DFT results

We ran GW (G0W0 from PBE) on antifluorite Rb2Se (Fm-3m) and found that its calculated band gap is 3.31 eV.

We ran HSE06@PBE on AlB2N2P (I-4m2) (uniaxial [100] strain of -1.2%) and found that its calculated band gap is 1.81 eV.

We ran PBE0 on rubidium azide (P4/mmm) (at 8 GPa) and found that its calculated band gap is 5.78 eV.

We ran GW (G0W0 from PBE) on rock-salt BaS (Fm-3m) and found that its calculated band gap is 3.50 eV. Measurements on BaS (Fm-3m) find a band gap of 4.0 eV.

When beta-cristobalite silicon dioxide (I-42d) (biaxial ε∥ = +0.75%, (001) plane) is calculated with PBEsol, the calculated band gap is 5.80 eV. As measured, unstrained SiO2 (phase not stated) has a band gap of 9.0 eV (300 K).

When W2CoNi (Pmmm) is calculated with PBE, the calculated band gap is 0.00 eV.

When 3C-SiC (F-43m) (-2.4% biaxial strain in the (001) plane) is calculated with GFN1-xTB (tight binding), the calculated band gap is 1.79 eV. In experiments on unstrained SiC (3C, F-43m), the band gap is 2.2 eV (bulk).

We ran GLLB-SC on InAlP2 (P-4m2) (uniaxial [110] strain of -0.8%) and found that its calculated band gap is 2.58 eV. When Al0.5In0.5P (alloy, F-43m) is measured, the smallest direct gap is 2.61 eV (film, 6e+17 carriers per cm³, p-type cladding layer in laser structure, photoreflectance).

When zinc-blende gallium(III) phosphide (F-43m) (at 0.5 GPa) is calculated with GLLB-SC, the calculated band gap is 2.51 eV. Experimentally, GaP (cubic, F-43m) at ambient pressure has a band gap of 2.26 eV (300 K).

When zinc-blende ZnS (biaxial ε∥ = +1%, (001) plane) is calculated with PBEsol, the calculated band gap is 2.00 eV. When unstrained ZnS (sphalerite, F-43m) is measured, the band gap is 3.6 eV.

We ran HSE06@PBE on cubic potassium silicofluoride (Fm-3m) and found that its calculated band gap is 9.94 eV. As measured, it has an optical gap of 9.6 eV (powder, 7.3 K, exciton peak in synchrotron VUV luminescence excitation spectrum).

When rock-salt NaBr (Fm-3m) (at 0.5 GPa) is calculated with HSE06, the calculated band gap is 5.37 eV. In experiments on NaBr (Fm-3m) at ambient pressure, the band gap is 7.1 eV.

When TiWGe (R3m) is calculated with PBE, the calculated band gap is 0.00 eV.

We ran rSCAN on AsAlNP (Pmm2) and found that its calculated band gap is 0.00 eV.

When B2 caesium chloride is calculated with HSE06, the calculated band gap is 6.63 eV. In the lab, it shows a band gap of 8.3 eV (CsCl type, mostly low-temperature values).

When CsK3I4 (Pm-3m) is calculated with HSE06@PBE, the calculated band gap is 4.70 eV.